Calculated properties

Task: estimate the HSE06 result for 3R-copper(I) gallium oxide.
Answer: strongest infrared line in HSE06 379 cm⁻¹, strength of the strongest infrared line in HSE06 1386 km/mol per formula unit, strength per volume of all the infrared lines in HSE06 47.58 km/mol per Å³, share of the strongest infrared line in the strength of all, in HSE06 66 % and highest vibration at Γ, without the longitudinal shift, in HSE06 729 cm⁻¹
Experiment gives CuGaO2 (R-3m) a highest zone-centre phonon of 729 cm⁻¹ (rhombohedral delafossite, Raman spectroscopy).

Task: estimate the HSE06 result for Li2Ba3Zr(PO4)4 (P-1).
Answer: calculated band gap 5.47 eV

Q: What does r²SCAN give for Li4SiB2 (P-6m2)?
A: The volume is 13.9 Å³ per atom.

Q: What does r²SCAN give for WC-type molybdenum monophosphide?
A: The volume is 14.4 Å³ per atom.
In experiments on it, the volume is 14.35 Å³/atom (diffraction).

Task: estimate the r2SCAN+rVV10 result for ZnIrSbSeS (Pca21).
Answer: bulk modulus 116 GPa

Task: estimate the vdW-DF3-opt2 result for Pt2TeSe2 (R-3m).
Answer: formation energy -0.33 eV per atom

Task: estimate the r2SCAN+rVV10 result for gallium(III) antimonide-I(311) surface.
Answer: surface energy 0.76 J/m²

Task: estimate the r²SCAN result for Ta2V3Ge (Cmcm).
Answer: magnetic moment 0.00 μB per atom